First-principles data

When BaGe₂O₆Pb (P4/mmm, #123) is calculated with DFT-PBEsol, the formation energy is -1.83 eV per atom. When N₅Nb₃Ru₂ (R-3m, #166) (at a pressure of 3 GPa) is calculated with DFT (LDA), the theoretical band gap is 0.00 eV. When As₆Cr₂Fe₄Ho (Cmcm, #63) is calculated with DFT-PBE, the lattice constant a is 8.058 Å, the lattice constant b is 18.12 Å and the lattice constant c is 5.276 Å. Measurements on AlSb (F-43m) find a volume of 28.86 Å³/atom (diffraction). When B3 AlSb is calculated with MACE-MPA-0 (machine-learned potential), the volume is 29.9 Å³ per atom. We ran DFT-PBEsol on F₁₂GaRb₄V (P-3m1, #164) (-3% uniaxial strain parallel to [0001]) (remark: doubtful) and found that its lattice constant c is 9.880 Å. When Ag6Ti2CrF18 (P-3m1) is calculated with PBE+U, the net magnetic moment is 0.07 μB per atom. Experiment gives Cl3HgRb (Pm-3m) a = 5.219 Å (cubic). We ran DFT (r2SCAN) on Cl₃HgRb (Pm-3m, #221) and found that its density is 4.391 g/cm³, its mean distance to the nearest neighbour is 2.866 Å, its lattice constant a is 5.294 Å and its mean distance from the Rb site to its 12 nearest neighbours is 3.744 Å. We ran MACE-MPA-0 (machine-learned potential) on HfN₂Nb (P-6m2, #187) and found that its volume is 11.1 Å³ per atom.